First-principles data

PBEsol+DMFT gives PtCoLaSi2 [P4/nmm] a calculated band gap of 0.00 eV.

DFT (PBEsol) predicts that ordered Cs0.5Rb1.5CuSn [Pm] has a volume per atom of 38.3 Å³ per atom.

DFT (r2SCAN) predicts that AuCaAs [I41md] has a volume per atom of 23.0 Å³ per atom.

DFT-LDA predicts that Ni6SiC2F6 [P-31m] has a DOS within ~0.4 eV of EF of 0.169 states/eV per atom.

WC gives MgGeN2 [R-3m] (+1% uniaxial strain along [1-100], other dimensions held) a calculated minimum direct band gap of 2.875 eV. Experimentally, MgGeN2 (Pna21) has a band gap of 4.28 eV (film, optical transmittance).

hybrid DFT (HSE06) gives RuHfGe [Pnma] (+1% biaxial strain parallel to (100)) a DOS within ~0.4 eV of EF of 0.174 states/eV per atom.

HSE06+D3(BJ) predicts that Ta2WS4Se2 [P-6m2] (-1.5% biaxial strain parallel to (0001)) has a calculated band gap of 0.00 eV.

DFT (r2SCAN) gives ZnP2 [R3m] (+0.5% biaxial strain parallel to (11-20)) a DOS within ~0.2 eV of EF of 0.307 states/eV per atom, an avg. Fermi velocity vF of 9.706 10⁵ m/s, a strain energy Es of 0.357 meV atom⁻¹ and an average in-plane normal stress (+ tensile, − compressive) of 0.780 GPa.

DFT-LDA predicts that TaVSi2As2 [P4mm] (+3.6% biaxial strain in the (110) plane) has a volume per atom of 15.5 Å³ per atom.

DFT-LDA predicts that InHf3O [Cmcm] has a DOS within ~0.2 eV of EF of 0.465 states/eV per atom.

PBEsol+SOC gives Hf2ZrS4Te2 [P-3m1] a DOS within ~0.2 eV of EF of 0.253 states/eV per atom.

r2SCAN+rVV10 gives Ni3IrGe2Si2 [Pm] a calculated band gap of 0.00 eV.

hybrid DFT (HSE06) predicts that AlNaSiO4 [I-4] (ordered I-4 structure with 33% unlike-atom pairs) has a formation enthalpy of -2.80 eV per atom. Experimentally, AlNaSiO4 (nepheline, P63) has a formation enthalpy of -2082 kJ/mol (298 K).

hybrid DFT (HSE06) gives Rb2PdH6 [Fm-3m] (-0.5% biaxial strain in the (001) plane) a volume per atom of 17.4 Å³ per atom.

SCAN gives KBrF2 [R-3m] a formation enthalpy of -1.94 eV per atom.

MGGAC gives Zr3SiAs [Cmcm] a DOS within ~0.2 eV of EF of 0.624 states/eV per atom.